Pb2Mg2SSe3 (space group P4mm), at 4.5 GPa by mTASK → hole conductivity effective mass (directional harmonic mean) 0.275 m_0
ZnTe (zinc telluride) (space group P6_422) by WC → hole conductivity effective mass (directional harmonic mean) 0.257 m_0 [measured: ZnTe (zincblende, F-43m): hole mass = 0.68 m_e (300 K)]
AuCrS2 (space group P2/c) by HSE06 (remark: not the ground state) → hole conductivity effective mass (directional harmonic mean) 0.467 m_0, largest on-site spin moment 2.970 μB
Ge3SeTe2 (space group P3m1) by vdW-DF3-opt2 → hole conductivity effective mass (directional harmonic mean) 0.206 m_0
HgInLaTe3 (space group Cmcm) by PBEsol → hole conductivity effective mass (directional harmonic mean) 0.284 m_0
Mn4P2O9 (space group Pnma) by r2SCAN+rVV10 → hole conductivity effective mass (directional harmonic mean) 2.389 m_0, largest on-site spin moment 4.307 μB
MgY2SiN4 (space group I-42m) by mBJ → hole conductivity effective mass (directional harmonic mean) 1.820 m_0
BrCl3GaNa (space group Cm), -3.6% [010] uniaxial strain by PBEsol (remark: doubtful) → hole conductivity effective mass (directional harmonic mean) 1.862 m_0
cubic CsPbBr3 (space group Pm-3m) by LDA → hole conductivity effective mass (directional harmonic mean) 0.106 m_0 [measured: CsPbBr3 (Pnma): hole mass = 0.26 m_e (angle-resolved photoelectron spectroscopy)]
C26H10F2N4S2 (space group P-1), at 3 GPa by LAK → hole conductivity effective mass (directional harmonic mean) 1.329 m_0
SrMgO4 (space group C2) by AM05 → hole conductivity effective mass (directional harmonic mean) 1.911 m_0
In2Al6As7P (space group P3m1) by PBEsol → hole conductivity effective mass (directional harmonic mean) 0.238 m_0